Calculated properties

[PBE] Ta5WC6 (space group Cmmm): unit-cell parameter a = 4.454 Å, b-axis lattice constant = 13.39 Å, c lattice constant = 4.455 Å, density = 14.51 g/cm³, ⟨d_NN⟩ = 2.222 Å
[PBE] rock-salt SrS (space group Fm-3m): unit-cell parameter a = 6.062 Å, density = 3.569 g/cm³, ⟨d_NN⟩ = 3.031 Å, shortest bond length from S to its first coordination sphere = 3.031 Å, longest S bond length in the first coordination shell = 3.031 Å [observed: a = 6.02 Å (cubic), density 3.643 g/cm³]
[r2SCAN] Na3YBr6 (space group Fm-3m, no. 225): unit-cell parameter a = 11.14 Å, density = 3.063 g/cm³, ⟨d_NN⟩ = 3.000 Å
[r2SCAN] Si3Ge5 (space group Cm, no. 8), +1.5% biaxial strain in the (001) plane: unit-cell parameter a = 14.87 Å, b-axis lattice constant = 3.989 Å, c lattice constant = 6.785 Å, density = 4.194 g/cm³, ⟨d_NN⟩ = 2.413 Å, shortest bond length from Si to its first coordination sphere = 2.400 Å
[r2SCAN] Ti3NbSi2Pb2 (space group Pmmm, no. 47), at 16 GPa: unit-cell parameter a = 3.746 Å, b-axis lattice constant = 4.481 Å, c lattice constant = 7.786 Å, density = 8.984 g/cm³, ⟨d_NN⟩ = 2.689 Å, mean distance d_avg of the 12 nearest atoms from the Pb site = 2.864 Å
[PBE] GeCSi2O8 (space group P3), at 10 GPa: unit-cell parameter a = 4.569 Å, c lattice constant = 8.288 Å, density = 2.979 g/cm³, ⟨d_NN⟩ = 1.513 Å, shortest bond length from Si to its first coordination sphere = 1.584 Å, longest Si bond length in the first coordination shell = 1.611 Å
[PBEsol] CuGa2 (space group Amm2, no. 38), at 1.5 GPa: unit-cell parameter a = 4.000 Å, c lattice constant = 18.21 Å, ⟨d_NN⟩ = 2.542 Å, first-shell ⟨d⟩ at the Ga site = 2.747 Å
[PBE+D3(BJ)] t-Te, -0.75% uniaxial strain along [11-20]: unit-cell parameter a = 4.296 Å, c lattice constant = 5.971 Å, density = 6.693 g/cm³, ⟨d_NN⟩ = 2.937 Å, shortest bond length from Te to its first coordination sphere = 2.936 Å, longest Te bond length in the first coordination shell = 2.938 Å [observed: unstrained Te (P3221): a = 4.447, c = 5.915 Å (diffraction); unstrained Te (hexagonal-rhombohedral, P3121): density 6.24 g/cm³ (293 K)]